Computed values

SnGeSi (space group Imm2)
functional: r2SCAN meta-GGA
remark: doubtful
density of states N(E) averaged over approximately EF ± 0.2 eV: 0.031 states/eV per atom

O4 Si1 Sn1 (space group Cmmm)
functional: DFT (PBE)
calculated minimum vertical band gap: 2.146 eV

nickel gold oxide NiAu₂O₄ (space group I4₁/a)
functional: DFT (PBE)
cell parameter a: 5.551 Å
lattice parameter c: 11.14 Å
crystal density: 10.00 g/cm³
average distance from each atom to its closest neighbor: 1.933 Å
shortest O–X distance (X in the first shell): 1.880 Å
first-shell O bond distance (max.): 2.078 Å

Ta (tantalum) (space group Im3̄m)
functional: LDA (VWN)
density of states at the Fermi level: 1.297 states/eV per atom
mean carrier speed at the Fermi energy: 6.400 10⁵ m/s

Nb2 Se3 Te1 (space group P3̄m1), P-3m1 order with 5% unlike pairs
functional: SevenNet-0 (machine-learned potential)
remark: doubtful: it includes the strain energy of another functional's geometry
relative energy vs. the P3m1 ordering with 20% heteroatomic pairs: 13.87 meV atom⁻¹

strontium hafnium tin oxide Sr₂HfSnO₆ (space group P4/mmm)
functional: DFT (PBEsol)
E_f: -2.87 eV/atom

Hg1 I1 P1 Zn1 (space group Pmm2)
functional: mBJ
effective mass of electrons: 0.24 m_e

gallium nickel oxide GaNiO₃ (space group R3̄)
functional: revTPSS
remark: not the ground state; doubtful: the run may have ended in a false, metastable or unconverged electronic or spin state
magnetic moment per atom: 0.00 μB/atom

Ag6InSn (space group P4/mmm)
functional: DFT-LDA
remark: doubtful: it includes the strain energy of another functional's geometry
E_f: -0.02 eV/atom

As1 In2 P1 (space group R3m)
functional: PET-MAD-S 1.6 (machine-learned potential)
elastic tensor component C44: 23.04 GPa
Poisson's ratio (Hill): 0.309
Vickers hardness (empirical model): 3.986 GPa
longitudinal wave velocity of the polycrystalline aggregate: 4.303 km/s
shear sound speed (polycrystalline): 2.264 km/s
Debye temperature ΘD from the average sound velocity: 251.1 K

CuAlO₂ (copper aluminum oxide) (space group R3m)
functional: PBE+U+D3(BJ)
remark: doubtful
density of states N(E) averaged over approximately EF ± 0.2 eV: 0.182 states/eV per atom

lead iron niobium oxide Pb₂FeNbO₆ (space group Fm3̄m), at 5 GPa
functional: DFT (PBEsol)
V/N: 12.2 A^3/atom

Ca-Mg-Zn compound Ca₄Mg₇Zn (space group Amm2)
functional: PBE+D3(BJ)
density of states N(E) averaged over approximately EF ± 0.4 eV: 0.659 states/eV per atom

Al1 As1 B1 N1 (space group P6̄m2), +1% biaxial strain in the (0001) plane, other dimensions held
functional: SCAN
effective mass of electrons: 0.27 m_e

Na₃PSe₄ (sodium tetraselenophosphate) (space group I4̄3m), on the lattice of Na3SbSe4
functional: DFT-LDA
calculated band gap Eg: 1.00 eV

CrCo2Al (space group Fm-3m), +1% biaxial strain in the (111) plane
functional: DFT (PBEsol)
density of states N(E) averaged over approximately EF ± 0.2 eV: 0.978 states/eV per atom
mean carrier speed at the Fermi energy: 1.261 10⁵ m/s
spin polarization P close to the Fermi level: 99.35 %
largest local spin magnetic moment μ_spin: 1.505 μ_B
energy difference ΔE with respect to the unstrained lattice: 3.241 meV atom⁻¹
mean biaxial stress (tension positive): 4.612 GPa

Al6 N1 P3 Sb2 (space group P3m1)
functional: r2SCAN meta-GGA
E_f: -0.41 eV/atom

GaAlSb2 (space group P-4m2)
functional: DFT-LDA
cell parameter a: 4.310 Å
lattice parameter c: 6.095 Å
crystal density: 4.990 g/cm³
average distance from each atom to its closest neighbor: 2.635 Å

ZnSnN₂ (zinc tin nitride) (space group R3m), +1.5% biaxial strain in the (11-20) plane
functional: DFT (PBE)
lattice parameter c: 16.88 Å
crystal density: 6.130 g/cm³
average distance from each atom to its closest neighbor: 2.076 Å
shortest N–X distance (X in the first shell): 2.047 Å
first-shell N bond distance (max.): 2.172 Å
lattice strain perpendicular to the (112̄0) planes: -0.948 %

molybdenum tungsten sulfide MoW₃S₈ (space group R3m)
functional: PBE+D3(BJ)
lowest zone-centre optic mode frequency (negative when imaginary): 130.8 cm-1
mean clamped-ion dielectric constant: 12.08
directionally averaged long-wavelength refractive index: 3.476

δ-WN (space group P-6m2), -1.5% biaxial strain in the (0001) plane
functional: DFT (PBE)
V/N: 10.1 A^3/atom
experiment: unstrained WN (P-6m2): volume 10.23 Å³/atom (diffraction)

Hg5 S3 Se2 (space group I4̄m2), on the lattice of Cd5S3Se2
functional: DFT (PBEsol)
average distance from each atom to its closest neighbor: 2.557 Å
mean distance between the mercury site and the 4 closest atoms: 2.567 Å

magnesium cadmium fluoride MgCdF₄ (space group Cmmm), +3% biaxial strain in the (010) plane
functional: DFT (PBEsol)
V/N: 13.7 A^3/atom

Ge1 O8 Zr3 (space group Amm2)
functional: SCAN
remark: doubtful: it includes the strain energy of another functional's geometry
E_f: -3.21 eV/atom

zirconium tin nitride ZrSn₂N₄ (space group Pm)
functional: r2SCAN meta-GGA
effective mass of electrons: 0.26 m_e

niobium chromium molybdenum nitride NbCr₂MoN₄ (space group Pmm2)
functional: DFT (PBEsol)
V/N: 9.1 A^3/atom

rock-salt lithium fluoride
functional: GW (G₀W₀@PBEsol)
calculated minimum vertical band gap: 13.74 eV
experiment: band gap 14.2 eV

Br1 I1 Nb1 O1, ultrathin sheet, +1.5% biaxial strain in its plane
functional: DFT (PBE)
remark: doubtful
calculated minimum vertical band gap: 1.046 eV

Pb2HfSnO6 (space group Amm2)
functional: WC
calculated band gap Eg: 2.32 eV

Ti₃O₅ (trititanium pentoxide) (space group C2/m), +1% biaxial strain in the (100) plane, other dimensions held
functional: r2SCAN meta-GGA
density of states N(E) averaged over approximately EF ± 0.4 eV: 0.403 states/eV per atom
energy difference ΔE with respect to the unstrained lattice: 2.926 meV atom⁻¹
mean biaxial stress (tension positive): 4.688 GPa

Bi₂O₃ (bismuth oxide) (space group R3̄c), on the lattice of Cr2O3
functional: HSE06 hybrid DFT
calculated band gap Eg: 0.00 eV
experiment: unstrained Bi2O3 (cubic): band gap 2.9 eV (300 K, approximate)

galena (lead sulfide) (space group Fm3̄m), +1.6% uniaxial strain along [001]
functional: GW (G₀W₀@PBEsol)
calculated band gap Eg: 0.79 eV
experiment: unstrained PbS (Fm-3m): band gap 0.42 eV (300 K)